How well do first-principles methods describe Na(H3PO4)(H2PO4) (P21/c)?

Volume
- calculated, DFT (r2SCAN): 10.73 Å³/atom
- experiment: 10.79 Å³/atom (diffraction)
- experiment: 10.69 Å³/atom (diffraction)